Computed values

α-tin
functional: PBEsol
Poisson's ratio (Hill average): 0.277
longitudinal speed of sound in a polycrystal: 3.542 km/s
transverse speed of sound in a polycrystal: 1.968 km/s
elastic Debye temperature: 199.7 K
expt.: Debye temperature = 210 K (gray); Sn (I41/amd): Poisson's ratio = 0.36, longitudinal speed of sound = 3.32 km/s (polycrystal, 295 K), transverse speed of sound = 1.67 km/s (298 K)

rock-salt ZrN (Fm-3m)
functional: WC
Poisson's ratio (Hill average): 0.251
longitudinal speed of sound in a polycrystal: 8.125 km/s
transverse speed of sound in a polycrystal: 4.688 km/s
elastic Debye temperature: 678.4 K
expt.: Poisson's ratio = 0.25, Debye temperature = 515 K (B1, calorimetric, computed per mole of metal atoms, not per mole of all atoms, low-temperature specific heat)

antiperovskite Ca3GeN
functional: LDA
Poisson's ratio (Hill average): 0.228
longitudinal speed of sound in a polycrystal: 6.140 km/s
transverse speed of sound in a polycrystal: 3.644 km/s
elastic Debye temperature: 437.8 K

AsPI6 (R3)
functional: PBE+D3(BJ)
remark: doubtful
Poisson's ratio (Hill average): 0.218

bcc barium metal
functional: PBEsol
Poisson's ratio (Hill average): 0.222
expt.: Poisson's ratio = 0.28 (bcc, polycrystal, derived from measured elastic moduli)

ordered AlAs0.25Sb0.75 (P-43m)
functional: PET-OMat-S (machine-learned potential)
Poisson's ratio (Hill average): 0.255
Vickers hardness (empirical estimate): 4.581 GPa
longitudinal speed of sound in a polycrystal: 4.804 km/s
transverse speed of sound in a polycrystal: 2.755 km/s
elastic Debye temperature: 298.4 K

cubic cadmium selenide (F-43m)
functional: r2SCAN
Poisson's ratio (Hill average): 0.367
longitudinal speed of sound in a polycrystal: 3.629 km/s
transverse speed of sound in a polycrystal: 1.661 km/s
elastic Debye temperature: 181.6 K
expt.: CdSe (P63mc): Poisson's ratio = 0.37, longitudinal speed of sound = 3.63 km/s, transverse speed of sound = 1.54 km/s (single crystal, 300 K, piezoelectrically active shear mode), Debye temperature = 180 K

InGa3Sb4 (P-43m)
functional: PET-OMAD-S (machine-learned potential)
Poisson's ratio (Hill average): 0.276
Vickers hardness (empirical estimate): 3.795 GPa
longitudinal speed of sound in a polycrystal: 3.805 km/s
transverse speed of sound in a polycrystal: 2.116 km/s
elastic Debye temperature: 225.8 K

B3 aluminium phosphide
functional: PBEsol
Poisson's ratio (Hill average): 0.276
longitudinal speed of sound in a polycrystal: 7.939 km/s
transverse speed of sound in a polycrystal: 4.416 km/s
elastic Debye temperature: 535.2 K
expt.: Debye temperature = 687 K (300 K)

zinc-blende ZnO
functional: BLYP
Poisson's ratio (Hill average): 0.335
longitudinal speed of sound in a polycrystal: 6.255 km/s
transverse speed of sound in a polycrystal: 3.113 km/s
elastic Debye temperature: 445.0 K
expt.: ZnO (P63mc): longitudinal speed of sound = 5.96 km/s (Voigt-Reuss-Hill average of measured elastic constants); ZnO (wurtzite, P63mc): Poisson's ratio = 0.353 (single crystal, average computed from measured stiffnesses), Debye temperature = 416 K (extrapolated to 0 K); ZnO (zincite, P63mc): transverse speed of sound = 2.95 km/s

half-Heusler ScPtSb
functional: PBEsol
Poisson's ratio (Hill average): 0.297
longitudinal speed of sound in a polycrystal: 4.617 km/s
transverse speed of sound in a polycrystal: 2.482 km/s
elastic Debye temperature: 299.2 K

Au (Fm-3m)
functional: PBE
Poisson's ratio (Hill average): 0.436
longitudinal speed of sound in a polycrystal: 3.010 km/s
transverse speed of sound in a polycrystal: 1.010 km/s
elastic Debye temperature: 130.7 K
expt.: Poisson's ratio = 0.42 (fcc, as drawn), longitudinal speed of sound = 3.24 km/s (approximate), transverse speed of sound = 1220 m/s, Debye temperature = 170 K (fcc, 298 K)

Ca3NP (Pm-3m)
functional: PBEsol
Poisson's ratio (Hill average): 0.173
longitudinal speed of sound in a polycrystal: 7.307 km/s
transverse speed of sound in a polycrystal: 4.593 km/s
elastic Debye temperature: 550.9 K

Zn2AlCr3S8 (R-3m)
functional: PBE
Poisson's ratio (Hill average): 0.286
longitudinal speed of sound in a polycrystal: 6.235 km/s
transverse speed of sound in a polycrystal: 3.411 km/s
elastic Debye temperature: 431.4 K

zinc-blende CdS (F-43m)
functional: PBE+D4
Poisson's ratio (Hill average): 0.373
longitudinal speed of sound in a polycrystal: 4.104 km/s
transverse speed of sound in a polycrystal: 1.849 km/s
elastic Debye temperature: 210.7 K
expt.: CdS (P63mc): Poisson's ratio = 0.364 (isotropic average of measured elastic constants), longitudinal speed of sound = 4.5 km/s (300 K); CdS (hexagonal, P63mc): Debye temperature = 215 K; CdS (wurtzite, P63mc): transverse speed of sound = 1.84 km/s

Cd2Al3CrS8 (cadmium aluminum chromium sulfide) (R-3m)
functional: PBE
Poisson's ratio (Hill average): 0.313
longitudinal speed of sound in a polycrystal: 5.842 km/s
transverse speed of sound in a polycrystal: 3.046 km/s
elastic Debye temperature: 375.0 K

rock-salt hafnium mononitride
functional: r2SCAN
Poisson's ratio (Hill average): 0.255
longitudinal speed of sound in a polycrystal: 6.054 km/s
transverse speed of sound in a polycrystal: 3.474 km/s
elastic Debye temperature: 507.7 K
expt.: Poisson's ratio = 0.25 (cubic), Debye temperature = 291 K (NaCl type, 298 K, diffraction, X-ray Debye-Waller factors)

CoPd2Ni intermetallic (Pmm2)
functional: PBEsol
Poisson's ratio (Hill average): 0.330
longitudinal speed of sound in a polycrystal: 5.424 km/s
transverse speed of sound in a polycrystal: 2.733 km/s
elastic Debye temperature: 391.6 K

SnGe (F-43m)
functional: LDA
Poisson's ratio (Hill average): 0.229
longitudinal speed of sound in a polycrystal: 4.240 km/s
transverse speed of sound in a polycrystal: 2.514 km/s
elastic Debye temperature: 275.4 K

MnCoAlSi (F-43m)
functional: PBE
Poisson's ratio (Hill average): 0.265
longitudinal speed of sound in a polycrystal: 7.641 km/s
transverse speed of sound in a polycrystal: 4.321 km/s
elastic Debye temperature: 641.4 K

CaRbF3 (calcium rubidium fluoride) (Pm-3m)
functional: PBE
Poisson's ratio (Hill average): 0.266
longitudinal speed of sound in a polycrystal: 4.996 km/s
transverse speed of sound in a polycrystal: 2.821 km/s
elastic Debye temperature: 354.0 K
expt.: Poisson's ratio = 0.27 (cubic perovskite, 298 K, Hill average of measured single-crystal elastic constants, ultrasonic pulse), longitudinal speed of sound = 5.028 km/s (cubic perovskite, 298 K, isotropic Hill average of measured single-crystal elastic constants, ultrasonic pulse), transverse speed of sound = 2.821 km/s (cubic perovskite, 298 K, isotropic Hill average of measured single-crystal elastic constants, ultrasonic pulse), Debye temperature = 358.7 K (perovskite, 298 K, from elastic constants, Hill average of measured single-crystal constants, ultrasonic pulse)

ordered Sn0.75Si0.25C (P-43m)
functional: PET-OMat-S (machine-learned potential)
Poisson's ratio (Hill average): 0.214
Vickers hardness (empirical estimate): 15.15 GPa
longitudinal speed of sound in a polycrystal: 6.729 km/s
transverse speed of sound in a polycrystal: 4.056 km/s
elastic Debye temperature: 545.0 K

ruthenium metal (Fm-3m)
functional: PBEsol
Poisson's ratio (Hill average): 0.259
longitudinal speed of sound in a polycrystal: 6.962 km/s
transverse speed of sound in a polycrystal: 3.973 km/s
elastic Debye temperature: 553.9 K
expt.: Ru (P63/mmc): Debye temperature = 600 K (0 K); Ru (hcp, P63/mmc): Poisson's ratio = 0.251, longitudinal speed of sound = 6534 m/s, or 6.534 km/s, transverse speed of sound = 3740 m/s

Li6MnCl8 (lithium manganese chloride) (Fm-3m)
functional: MACE-MPA-0 (machine-learned potential)
Poisson's ratio (Hill average): 0.265
longitudinal speed of sound in a polycrystal: 5.178 km/s
transverse speed of sound in a polycrystal: 2.930 km/s
elastic Debye temperature: 364.2 K

Fe2PtPd intermetallic (Pmmm)
functional: PBEsol
Poisson's ratio (Hill average): 0.298
longitudinal speed of sound in a polycrystal: 5.174 km/s
transverse speed of sound in a polycrystal: 2.774 km/s
elastic Debye temperature: 389.4 K

BeAlCo2 intermetallic (Fm-3m)
functional: PBEsol
Poisson's ratio (Hill average): 0.250
longitudinal speed of sound in a polycrystal: 7.509 km/s
transverse speed of sound in a polycrystal: 4.336 km/s
elastic Debye temperature: 666.4 K

BaTaO3 (barium tantalum oxide) (Pm-3m)
functional: PBEsol
Poisson's ratio (Hill average): 0.287
longitudinal speed of sound in a polycrystal: 6.043 km/s
transverse speed of sound in a polycrystal: 3.303 km/s
elastic Debye temperature: 459.3 K

CoPt intermetallic (Pmma)
functional: PBEsol
Poisson's ratio (Hill average): 0.335
longitudinal speed of sound in a polycrystal: 4.744 km/s
transverse speed of sound in a polycrystal: 2.361 km/s
elastic Debye temperature: 335.5 K

Al (Fm-3m)
functional: PBE
Poisson's ratio (Hill average): 0.345
longitudinal speed of sound in a polycrystal: 6.460 km/s
transverse speed of sound in a polycrystal: 3.139 km/s
elastic Debye temperature: 412.0 K
expt.: Poisson's ratio = 0.34 (face-centered cubic), longitudinal speed of sound = 6260 m/s (from measured elastic properties), transverse speed of sound = 3.04 km/s (298 K), Debye temperature = 426 K (calorimetric)

B2 AlRu (Pm-3m)
functional: PBE
Poisson's ratio (Hill average): 0.278
longitudinal speed of sound in a polycrystal: 6.637 km/s
transverse speed of sound in a polycrystal: 3.679 km/s
elastic Debye temperature: 511.8 K
expt.: Poisson's ratio = 0.28 (polycrystal, experimental column of Table 8)

Mg2PbO4 (magnesium lead oxide) (Fd-3m)
functional: PBE
Poisson's ratio (Hill average): 0.318
longitudinal speed of sound in a polycrystal: 5.624 km/s
transverse speed of sound in a polycrystal: 2.903 km/s
elastic Debye temperature: 418.8 K

rock-salt scandium mononitride (Fm-3m)
functional: PBEsol
Poisson's ratio (Hill average): 0.191
longitudinal speed of sound in a polycrystal: 9.982 km/s
transverse speed of sound in a polycrystal: 6.167 km/s
elastic Debye temperature: 905.6 K
expt.: Debye temperature = 721 K